Formula & Space group & Case & Theory & Remark & Result & measured \\
\hline
YAu & Cmcm, #63 & on the lattice of YPd & MS-PBEl & - & DOS within ~0.2 eV of E$_{F}$ 0.669 states/eV per atom; Fermi-surface average of v$_{F}$ 4.075 10⁵ m/s & - \\
HfZrTiSe$_{6}$ & P3m1, #156 & - & r²SCAN+D3(BJ) & - & mass density 6.030 g/cm3; mean NN distance 2.637 Å; lattice parameter a 3.701 Å; c-axis length 18.37 Å; avg. NN distance at the Se site (3 neighbors) 2.637 Å & - \\
As4O2Se3S & P1 & - & HISS & - & theoretical energy gap 1.2 eV & - \\
CdPb$_{3}$S$_{4}$ & R3m, #160 & at 0.5 GPa & r²SCAN & without LO-TO splitting & highest-frequency Γ mode without LO–TO splitting 285 1/cm & - \\
Si$_{5}$Sn & P3m1, #156 & - & r²SCAN & - & mass density 3.207 g/cm3; mean NN distance 2.388 Å; lattice parameter a 3.978 Å; c-axis length 9.788 Å; avg. NN distance at the Sn site (4 neighbors) 2.532 Å & - \\
Cd2MgCaSe4 & P2/m & - & r²SCAN & - & directionally averaged hole effective mass (harmonic mean) 0.483 m0 & - \\
SrAu2Ga & C2/m & on the lattice of SrCu2Ga & PBEsol & - & DOS within ~0.2 eV of E$_{F}$ 0.497 states/eV per atom; Fermi-surface average of v$_{F}$ 7.142 10⁵ m/s & - \\
CdLu$_{3}$N & Pm$\bar{3}$m, #221 & - & HISS & - & DOS within ~0.2 eV of E$_{F}$ 0.108 states/eV per atom & - \\
Pt$_{2}$CoAl$_{3}$ & P4/mmm, #123 & - & HISS & - & wavenumber of the lowest-lying optical phonon at the Brillouin zone centre (negative if imaginary) 53.56 1/cm & - \\
HgSnSe & Cmme, #67 & +2% biaxial strain in the (001) plane & SCAN+rVV10 & - & volume per atom 28 Å^3/atom & - \\
fergusonite LaNbO4 & C2/c & - & HSE06 & - & theoretical direct gap E$_{g}$,dir 5.380 eV & band gap = 4.35 eV (monoclinic fergusonite, powder, UV-vis diffuse reflectance) \\
Cs2TiIBr4Cl & I4mm & - & PBEsol & - & directionally averaged hole effective mass (harmonic mean) 0.761 m0; Hill shear modulus 5.87 GPa; Young's modulus (Voigt–Reuss–Hill average) 14.90 GPa; highest zone-center phonon frequency of the computed cell 317.6 1/cm; alloy formation enthalpy from the I4/mmm parent compounds Cs$_{2}$TiBr$_{4}$Cl$_{2}$ and Cs$_{2}$TiI$_{2}$Br$_{4}$ 3.083 meV/atom; Hill-averaged Poisson ratio 0.269 & - \\
ordered HgS$_{0.25}$Se$_{0.75}$ & P3m1, #156 & - & r²SCAN & doubtful: two programs disagree under PBEsol & volume per atom 29 Å^3/atom & - \\
Ag$_{2}$NaLiZn$_{2}$Se$_{4}$ & C222, #21 & - & optB88-vdW & - & theoretical direct gap E$_{g}$,dir 0.986 eV & - \\
CuPtSn8 & C222 & - & optPBE-vdW & - & volume per atom 25 Å^3/atom & - \\
CsAgLi$_{2}$Sn$_{2}$S$_{4}$ & Cm, #8 & - & r²SCAN & without LO-TO splitting & highest-frequency Γ mode without LO–TO splitting 482 1/cm & - \\
Sr2PtZn & Amm2 & - & HSE06 & - & volume per atom 29 Å^3/atom & - \\
CdHgSTe & Pmm2, #25 & - & LDA & - & E$_{form}$ -0.4 eV per atom & - \\
LuCo$_{2}$Ge$_{2}$ & I4/mmm, #139 & - & BLYP & - & volume per atom 16 Å^3/atom & - \\
ZrCo4Cu & F-43m & - & SevenNet-l3i5 (machine-learned potential) & - & E$_{form}$ -0.2 eV per atom & - \\
ZrAgAl & P$\bar{6}$m2, #187 & +1.5% uniaxial strain along [0001], other dimensions held & MACE-MPA-0 (machine-learned potential) & without LO-TO splitting & highest-frequency Γ mode without LO–TO splitting 287 1/cm & - \\
MgPb$_{3}$SnS$_{5}$ & R3m, #160 & - & PBEsol & - & E$_{form}$ -0.7 eV per atom & - \\
Cu$_{2}$ZrSTe$_{2}$ & C2/m, #12 & - & PET-OMat-S (machine-learned potential) & without LO-TO splitting & highest-frequency Γ mode without LO–TO splitting 299 1/cm & - \\
NaMoCl$_{6}$ & R$\bar{3}$, #148 & +1% uniaxial strain along [0001] & PBEsol+DMFT & - & theoretical energy gap 0.0 eV & - \\